{"formula": "orthorhombic Pb4SSeTe2", "sg": "Pmm2", "case": "(010) plane strained biaxially by -1.6%", "xc": "GFN1-xTB (tight binding)", "volume [Å³ per atom]": 26.5}
{"formula": "InGa3N2As2", "sg": "Pm", "case": "at 8 GPa", "xc": "PBE", "volume [Å³ per atom]": 17.0}
{"formula": "18R-zinc sulfide", "sg": "R3m", "case": "initialized in form 1 of R3m", "xc": "PBEsol", "volume [Å³ per atom]": 19.1, "expt.": "ZnS (10-layer polytype, P63mc): volume 19.76 Å³/atom (diffraction)"}
{"formula": "perovskite-type LaRh3B", "xc": "MACE-MPA-0 (machine-learned potential)", "volume [Å³ per atom]": 15.7, "expt.": "volume 15.27 Å³/atom (diffraction)"}
{"formula": "rhombohedral Hf3ZrCN3", "sg": "R3m", "case": "uniaxially strained by -0.5% along [0001]", "xc": "LDA", "volume [Å³ per atom]": 11.5}
{"formula": "rhombohedral CoAuAgPb", "sg": "R-3m", "case": "under 5 GPa", "xc": "PET-OMat-S (machine-learned potential)", "volume [Å³ per atom]": 17.6}
{"formula": "Cr4CN3", "sg": "Pm-3m", "xc": "SCAN", "remark": "not the ground state; doubtful", "volume [Å³ per atom]": 9.1}
{"formula": "Co2Pt3Si10", "sg": "I4/mmm", "case": "at 1.5 GPa", "xc": "PBEsol", "volume [Å³ per atom]": 14.3}
{"formula": "HfWN", "sg": "P31m", "case": "+0.8% biaxial strain in the (11-20) plane", "xc": "SevenNet-0 (machine-learned potential)", "volume [Å³ per atom]": 13.9}
{"formula": "rhombohedral LaFeS3", "sg": "R3m", "case": "under 6 GPa", "xc": "PBE", "volume [Å³ per atom]": 18.0}
{"formula": "tetragonal Nd2FeO4", "sg": "I4/mmm", "xc": "PBEsol", "volume [Å³ per atom]": 12.8}
{"formula": "orthorhombic Na2KS3", "sg": "Amm2", "case": "uniaxially strained by +0.75% along [100]", "xc": "PBE", "volume [Å³ per atom]": 25.9}